Simulation summary

We ran DFT-HSE06 on Tl3La2TmS6 (C2/m) (remark: 4f levels left out) and found that its calculated E<sub>gap</sub> is 2.26 eV.
When copper(II) arsenate (Cu<sub>3</sub>(AsO<sub>4</sub>)<sub>2</sub>) (P-1, #2) is calculated with DFT-HSE06, the calculated E<sub>gap</sub> is 3.96 eV.
We ran DFT-HSE06 on KNaTiBr<sub>6</sub> (P312, #149) and found that its calculated E<sub>gap</sub> is 2.85 eV.
We ran GW (G0W0@r²SCAN) on defect chalcopyrite manganese gallium selenide and found that its calculated E<sub>gap</sub> is 3.05 eV. Experimentally, MnGa2Se4 (I-4) has a band gap of 2.5 eV (single crystal, 298 K, optical absorption edge).
We ran DFT-HSE06 on IrVSe<sub>4</sub> (Cm, #8) and found that its calculated E<sub>gap</sub> is 0.57 eV.
When vanadium oxytrifluoride (VOF<sub>3</sub>) (Cm, #8) is calculated with r²SCAN+rVV10, the calculated E<sub>gap</sub> is 3.45 eV.
When Y2N (R-3m) is calculated with DFT-HSE06, the calculated E<sub>gap</sub> is 0.00 eV.
When Ca<sub>4</sub>SbAsBr<sub>2</sub> (P2/m, #10) is calculated with r²SCAN+rVV10, the calculated E<sub>gap</sub> is 1.28 eV.
When gallium vanadate (GaVO<sub>4</sub>) (C2/m, #12) is calculated with DFT-HSE06, the calculated E<sub>gap</sub> is 3.71 eV.
When BeIn<sub>2</sub>Se<sub>4</sub> (I-4, #82) is calculated with r²SCAN+rVV10, the calculated E<sub>gap</sub> is 1.74 eV.
We ran r²SCAN+rVV10 on AsF3 (Pna21) and found that its calculated E<sub>gap</sub> is 5.72 eV.
We ran DFT-HSE06 on titanium pyrophosphate (TiP<sub>2</sub>O<sub>7</sub>) (C2/c, #15) and found that its calculated E<sub>gap</sub> is 4.59 eV.
We ran DFT-r2SCAN on Ni<sub>5</sub>Si (Amm2, #38) and found that its calculated E<sub>gap</sub> is 0.00 eV.
When ZrCoCuSi<sub>2</sub> (I-4m2, #119) is calculated with DFT-HSE06, the calculated E<sub>gap</sub> is 0.00 eV.
We ran DFT-HSE06 on RbYSeS (P6<sub>3</sub>mc, #186) and found that its calculated E<sub>gap</sub> is 2.95 eV.
We ran DFT-r2SCAN on TiWAs<sub>4</sub> (Cm, #8) and found that its calculated E<sub>gap</sub> is 0.00 eV.
We ran r²SCAN+rVV10 on CsRbBe<sub>2</sub>As<sub>2</sub> (Cm, #8) and found that its calculated E<sub>gap</sub> is 1.92 eV.
When Ti<sub>2</sub>TcRu (Fm-3m, #225) is calculated with DFT-r2SCAN, the calculated E<sub>gap</sub> is 0.00 eV.
We ran DFT-HSE06 on Ba<sub>3</sub>NbAs<sub>3</sub>O (Pnma, #62) and found that its calculated E<sub>gap</sub> is 1.60 eV.
We ran DFT-r2SCAN on Ru<sub>5</sub>ZnSi<sub>4</sub> (P4/mmm, #123) and found that its calculated E<sub>gap</sub> is 0.00 eV.
When CsPmCdTe3 (Cmcm) is calculated with DFT-HSE06 (remark: 4f levels left out), the calculated E<sub>gap</sub> is 2.15 eV.
When NaNb<sub>2</sub>WO<sub>8</sub> (P-1, #2) is calculated with DFT-HSE06, the calculated E<sub>gap</sub> is 0.88 eV.
We ran r²SCAN+rVV10 on OsIBr<sub>3</sub> (Cc, #9) and found that its calculated E<sub>gap</sub> is 0.23 eV.
When monoclinic Cr<sub>3</sub>Se<sub>4</sub> (C2/m, #12) is calculated with DFT-HSE06, the calculated E<sub>gap</sub> is 0.00 eV.
When Ca<sub>3</sub>Cu<sub>6</sub>P<sub>5</sub> (Pmmn, #59) is calculated with DFT-r2SCAN, the calculated E<sub>gap</sub> is 0.00 eV.
When Cs<sub>2</sub>SnAs<sub>2</sub>S<sub>6</sub> (P-3m1, #164) is calculated with DFT-HSE06, the calculated E<sub>gap</sub> is 1.21 eV.
When CsSbPoO<sub>6</sub> (Imma, #74) is calculated with DFT-HSE06, the calculated E<sub>gap</sub> is 1.16 eV.
When Sc2NiIrAl4 (Amm2, no. 38) is calculated with DFT-r2SCAN, the calculated E<sub>gap</sub> is 0.00 eV.
When Cs2Tb2HfTe6 (C2/m) is calculated with DFT-HSE06 (remark: 4f levels left out), the calculated E<sub>gap</sub> is 1.45 eV.
When Ac<sub>3</sub>CoO<sub>6</sub> (Cmc2<sub>1</sub>, #36) is calculated with DFT-HSE06, the calculated E<sub>gap</sub> is 3.24 eV.
We ran DFT-HSE06 on C<sub>5</sub>H<sub>6</sub>MnN<sub>8</sub> (Fdd2, #43) and found that its calculated E<sub>gap</sub> is 2.19 eV.
When Ba<sub>2</sub>PbZrO<sub>6</sub> (Fm-3m, #225) is calculated with DFT-HSE06, the calculated E<sub>gap</sub> is 3.84 eV.